Simulation summary

β-cristobalite-type GeO<sub>2</sub> (space group No. 122), biaxial ε<sub>∥</sub> = +3%, (001) plane by GW (G0W0 from r2SCAN) → calculated band gap 6.8 eV [experiment: unstrained GeO2 (rutile, P42/mnm): band gap = 4.68 eV (10 K, optical absorption)]
PtAu<sub>3</sub> (space group No. 12) by PBEsol → mean atomic volume 16 Å³ per atom
CdHg2Zn2Se5 (space group Imm2) by Stillinger-Weber (force field) → mean atomic volume 26 Å³ per atom
Mg2WRh3 (space group P4/mmm) by WC → near-Fermi-level density of states (DOS, window half-width ≈ 0.2 eV) 0.628 states/eV per atom
Mg<sub>2</sub>TiO<sub>4</sub> (space group No. 164) by GW (G0W0 from HSE06) → calculated band gap 7.3 eV
HfSe2 (space group R-3m), at 1 GPa by HSE06+D3(BJ) → calculated band gap 0.9 eV [experiment: HfSe2 (phase not stated) at ambient pressure: band gap = 1.13 eV (single crystal, 298 K, indirect, E perpendicular to c, optical transmission)]
In<sub>3</sub>GaPSb<sub>3</sub> (space group No. 160) by PET-OMat-S (machine-learned potential) → Voigt–Reuss–Hill shear modulus 21.28 GPa, E<sub>VRH</sub> 54.42 GPa, stiffness matrix element C11 72.55 GPa, stiffness matrix element C12 26.51 GPa, stiffness matrix element C13 21.87 GPa, stiffness matrix element C33 83.56 GPa
Zn<sub>3</sub>HgS<sub>3</sub>Te (space group No. 25) by PBEsol+D3(BJ) → near-Fermi-level density of states (DOS, window half-width ≈ 0.2 eV) 0.028 states/eV per atom
In<sub>3</sub>AlSbN<sub>3</sub> (space group No. 25) by HSE06 → mean atomic volume 18 Å³ per atom
Ag<sub>4</sub>Cu (space group No. 139) by PBEsol → softest optical mode frequency at q = 0 (negative if unstable) 71.74 1/cm
RbNaI<sub>2</sub>O<sub>6</sub> (space group No. 6) by PBEsol (remark: without LO-TO splitting) → maximum zone-center phonon frequency (no LO-TO splitting) 768 1/cm
SrS<sub>2</sub> (space group No. 140), 3 GPa by HSE12 → calculated E<sub>g</sub>^dir 3.219 eV